{"formula": "CH3N3O2Se", "sg": "P-1, No. 2", "case": "at 8 GPa", "xc": "DFT (LDA)", "calculated band gap [eV]": 3.25}
{"formula": "TlSe-type InGaSe2", "case": "+3.6% biaxial strain in the (001) plane", "xc": "HSEsol+SOC", "remark": "doubtful: the gap is so narrow that the bands may be crossed or inverted", "calculated band gap [eV]": 0.11}
{"formula": "Nb2CrSi6", "sg": "C222, No. 21", "xc": "DFT-r2SCAN", "calculated band gap [eV]": 0.00}
{"formula": "MgZrCo2", "sg": "Fm-3m", "case": "+4.5% biaxial strain in the (110) plane, other dimensions held", "xc": "optB88-vdW", "calculated band gap [eV]": 0.00}
{"formula": "C6H6Se4", "sg": "P21, No. 4", "case": "at 0.5 GPa", "xc": "DD-r²SCANH+SOC", "calculated band gap [eV]": 2.18}
{"formula": "Cs2KYBr6", "sg": "Fm-3m, No. 225", "case": "+3.6% biaxial strain in the (001) plane", "xc": "B3PW91", "calculated band gap [eV]": 5.76}
{"formula": "In2BiS4", "sg": "Imma, No. 74", "xc": "DFT-HSE06", "calculated band gap [eV]": 0.00}
{"formula": "Pb5S2SeTe2", "sg": "I4mm, No. 107", "case": "+2.4% biaxial strain in the (110) plane", "xc": "HSEsol", "calculated band gap [eV]": 0.97}
{"formula": "LaSH", "sg": "P-6m2, No. 187", "xc": "evGW0@r²SCAN", "calculated band gap [eV]": 3.73}
{"formula": "Mn5CuGe2", "sg": "Amm2, No. 38", "xc": "DFT-HSE06", "calculated band gap [eV]": 0.00}
{"formula": "TaAsP", "sg": "P2/c, No. 13", "case": "-1.6% uniaxial strain along [010]", "xc": "DFT-HSE06", "calculated band gap [eV]": 0.00}
{"formula": "Pb2CdS2Se", "sg": "Imm2", "xc": "AM05", "calculated band gap [eV]": 0.42}
{"formula": "Ba2SiSe2S2", "sg": "P21/m, No. 11", "xc": "r²SCAN50", "calculated band gap [eV]": 5.98}
{"formula": "NaGaBi", "sg": "C2/m, No. 12", "xc": "MS2", "calculated band gap [eV]": 0.00}
{"formula": "ZrGe5As8", "sg": "I-4, No. 82", "xc": "DFT-HSE06", "calculated band gap [eV]": 0.00}
{"formula": "CdGeP2", "sg": "Amm2", "xc": "DFT-HSE06", "calculated band gap [eV]": 0.00, "expt.": "CdGeP2 (I-42d): band gap = 1.8 eV"}
{"formula": "SrBi2SnO6", "sg": "R3, No. 146", "case": "-2.4% biaxial strain in the (10-10) plane", "xc": "LAK", "remark": "doubtful: the cells may differ in a second way, such as a distortion that only some of them made, so their differences needn't come from the stated change", "calculated band gap [eV]": 3.38}
{"formula": "Sc2HfPd", "sg": "P4/mmm, No. 123", "xc": "DFT-HSE06", "calculated band gap [eV]": 0.00}
{"formula": "WMoSeTe3", "sg": "P-6m2, No. 187", "xc": "DFT-HSE06", "calculated band gap [eV]": 0.68}
{"formula": "AgCNSe", "sg": "Pnnm, No. 58", "case": "-2.4% biaxial strain in the (010) plane", "xc": "DFT-HSE06", "calculated band gap [eV]": 3.14}
{"formula": "InGa2Al3As6", "sg": "R3, No. 146", "xc": "DFT-HSE06", "calculated band gap [eV]": 1.65}
{"formula": "Hf2ZrTaS8", "sg": "P3m1", "case": "at 8 GPa", "xc": "HSE06+D3(BJ)", "calculated band gap [eV]": 0.00}
{"formula": "MnCoPd2Ni8", "sg": "P-1, No. 2", "case": "+2.4% biaxial strain in the (001) plane", "xc": "DFT-r2SCAN", "calculated band gap [eV]": 0.00}
{"formula": "LaY3Zn3Ga", "sg": "R-3m, No. 166", "case": "R-3m order with 25% unlike pairs", "xc": "DFT-HSE06", "calculated band gap [eV]": 0.00}
{"formula": "GaAlSe3", "sg": "Cmc21, No. 36", "xc": "DFT (LDA)", "calculated band gap [eV]": 0.79}
{"formula": "LuBiSi2O7", "sg": "C2, No. 5", "xc": "rSCAN", "calculated band gap [eV]": 3.84}
{"formula": "Cs2GeBr3Cl2I", "sg": "Cm, No. 8", "xc": "WC", "calculated band gap [eV]": 0.51}
{"formula": "LiNbO3-type zinc metastannate", "sg": "R3c, No. 161", "case": "+3.6% uniaxial strain along [1-100]", "xc": "GLLB-SC", "calculated band gap [eV]": 3.04, "expt.": "unstrained ZnSnO3 (R3c): band gap = 3.4 eV"}
{"formula": "Sc2PtGa", "sg": "P4/mmm, No. 123", "xc": "DFT-HSE06", "calculated band gap [eV]": 0.00}
{"formula": "AgSb2Br12", "sg": "P-1, No. 2", "xc": "r²SCAN+D3(BJ)-ATM+SOC", "calculated band gap [eV]": 0.00}
{"formula": "C16H10HgN4O2", "sg": "P-1, No. 2", "xc": "N12", "calculated band gap [eV]": 2.08}
{"formula": "GeZrTi2O8", "sg": "P422, No. 89", "xc": "TM", "calculated band gap [eV]": 0.65}